{"formula": "La2SiCl2", "sg": "P-3m1", "xc": "r2SCAN meta-GGA", "net magnetic moment [μB/atom]": 0.00}
{"formula": "Cs2AgCl4", "sg": "Cmmm", "xc": "HSE06 hybrid DFT", "net magnetic moment [μB/atom]": 0.00}
{"formula": "Tl7V2O10", "sg": "P3", "xc": "r2SCAN meta-GGA", "volume [Å³/atom]": 22.4}
{"formula": "SbCl5·H2O", "sg": "P1", "xc": "r2SCAN+D4", "density [g/cm³]": 2.45}
{"formula": "NbMnGe", "sg": "P-62m", "xc": "DFT (PBE)", "density [g/cm³]": 8.20, "energy above competing phases [meV/atom]": 13, "cohesive energy [eV/atom]": 5.23, "states at Fermi level [per eV per atom]": 0.62}
{"formula": "MnFe2O2F4", "sg": "P-421m", "xc": "r2SCAN+U", "formation energy [eV/atom]": -2.35}
{"formula": "delafossite AgCoO2", "sg": "R-3m", "xc": "r2SCAN+rVV10", "density [g/cm³]": 7.67, "energy above competing phases [meV/atom]": -106, "cohesive energy [eV/atom]": 4.50}
{"formula": "Hf2TaFe3Sb3", "sg": "Imm2", "xc": "DFT (PBE)", "net magnetic moment [μB/atom]": 0.22}
{"formula": "LuRuO3", "sg": "Pnma", "xc": "r2SCAN meta-GGA", "net magnetic moment [μB/atom]": 0.00}
{"formula": "Zr2AlSi2", "sg": "Immm", "xc": "r2SCAN meta-GGA", "volume [Å³/atom]": 17.2}
{"formula": "La(OH)3·H2O", "sg": "P21", "xc": "r2SCAN+D4", "net magnetic moment [μB/atom]": 0.00}
{"formula": "GdReC2", "sg": "P63/mmc", "xc": "r2SCAN meta-GGA", "volume [Å³/atom]": 12.3}
{"formula": "MnTiO4", "sg": "P21/m", "xc": "r2SCAN+U", "calculated least direct gap [eV]": 2.27}
{"formula": "ZrIrP", "sg": "F-43m", "xc": "r2SCAN meta-GGA", "density [g/cm³]": 9.61, "cohesive energy [eV/atom]": 6.47}
{"formula": "Cs2AgAlF6", "sg": "Fm-3m", "xc": "HSE06 hybrid DFT", "calculated band gap [eV]": 5.70}
{"formula": "CaMn2P2", "sg": "P-3m1", "xc": "r2SCAN meta-GGA", "largest atomic moment [μB]": 3.84, "magnetisation [T]": 0.00, "lead of parallel spins over the best other order [meV per magnetic atom]": -404.7, "experimental value": "ordered moment = 4.2 μB (for Mn, give or take 0.5, at a low temperature, by neutron diffraction, on a single crystal)"}
{"formula": "Na2EuScO4", "sg": "R-3m", "xc": "r2SCAN meta-GGA", "volume [Å³/atom]": 13.1}
{"formula": "Nb2OsB2", "sg": "P4/mnc", "xc": "DFT (PBE)", "formation energy [eV/atom]": -0.62}
{"formula": "NaV2WO8", "sg": "P2", "xc": "r2SCAN+U", "calculated least direct gap [eV]": 0.58}
{"formula": "LiEuPSe4", "sg": "Ama2", "xc": "r2SCAN+rVV10", "volume [Å³/atom]": 25.1}
{"formula": "beta-Ag2Te", "xc": "r2SCAN+rVV10", "volume [Å³/atom]": 22.5, "experimental value": "volume = 22.58 Å³/atom (295 K, diffraction)"}
{"formula": "RbFeZnP2", "sg": "Cccm", "xc": "r2SCAN meta-GGA", "energy above competing phases [meV/atom]": 15}
{"formula": "Tl2HfCl6", "sg": "Fm-3m", "xc": "r2SCAN+rVV10", "density [g/cm³]": 5.49, "energy above competing phases [meV/atom]": -91, "cohesive energy [eV/atom]": 3.98, "experimental value": "density = 5.25 g/cm³"}
{"formula": "BaNiS2", "sg": "P4/nmm", "xc": "DFT (PBEsol)", "formation energy [eV/atom]": -1.30}
{"formula": "Na4Mn2(P2O7)F6", "sg": "P2/c", "xc": "r2SCAN+U", "bulk modulus [GPa]": 54}
{"formula": "LaMg3As3", "sg": "R-3", "xc": "r2SCAN meta-GGA", "volume [Å³/atom]": 25.8}
{"formula": "KCu2F5", "sg": "C2/c", "xc": "r2SCAN meta-GGA", "density [g/cm³]": 3.88, "energy above competing phases [meV/atom]": 33, "cohesive energy [eV/atom]": 3.78}
{"formula": "NaCo2RuO6", "sg": "R-3", "xc": "r2SCAN+rVV10", "largest atomic moment [μB]": 1.52, "magnetisation [T]": 0.00, "lead of parallel spins over the best other order [meV per magnetic atom]": -1}
{"formula": "Li2Gd3Mg13Ru2", "sg": "P4/mmm", "xc": "r2SCAN meta-GGA", "remark": "the magnetic order is undecided", "net magnetic moment [μB/atom]": 1.07}
{"formula": "TiV2S4", "sg": "C2/m", "xc": "DFT (PBEsol)", "volume [Å³/atom]": 15.2}
{"formula": "K2AgCuO4", "sg": "Pmmm", "xc": "HSE06 hybrid DFT", "calculated least direct gap [eV]": 2.76}
{"formula": "Sc2Cu3Si", "sg": "P63/mmc", "xc": "r2SCAN meta-GGA", "density [g/cm³]": 5.81, "energy above competing phases [meV/atom]": 8, "cohesive energy [eV/atom]": 4.53, "states at Fermi level [per eV per atom]": 0.51}